Computed values

Crystal  Space group  measured  Functional  Result
ordered InI0.5Br0.5  Amm2, no. 38  -  DD-RSH-CAM with spin-orbit coupling  calculated band gap 1.3 eV
Cs5CoCl6F2  P4/mmm, no. 123  -  DFT-r2SCAN  calculated band gap 0.6 eV
Cu2TcO4Cl3  P21  -  DFT-r2SCAN  largest atomic moment 0.52 μB; magnetisation 0.00 T; lead of parallel spins over the best other order -89 meV per magnetic atom
K2CuPd3O6  R-3m  -  PBEsol+DMFT at 600 K  magnetic ions' share of the states at the poorer edge of the gap by DMFT, taken as 0 if there is no gap or a wide band sets it 0.0 %
Cs2Mn4SnTe3  Amm2, no. 38  -  DFT-r2SCAN  net moment 0.0 μB per atom
CsLaCdTe3  Cmcm  -  DFT-HSE06  calculated band gap 2.4 eV
WCl6  R3m  WCl6 (R-3): volume 25.50 Å³/atom (diffraction)  r2SCAN+rVV10  volume 32 Å³ per atom
GaSbO4  P21/c  -  DFT-r2SCAN  volume 11 Å³ per atom
NaLaNb2O7  I-4m2, no. 119  -  DFT-r2SCAN  energy of formation -3.1 eV per atom
PbTeS3  Pnma, no. 62  -  DFT-HSE06  calculated band gap 1.0 eV
K3Y(BO3)2  Pnnm, no. 58  -  diffusion Monte Carlo on cohesion (with LDA's fixed nodes)  cohesive energy by diffusion Monte Carlo 5.76 eV per atom
RbYbLuF6  I4mm  -  DFT-HSE06  calculated least direct gap 0.90 eV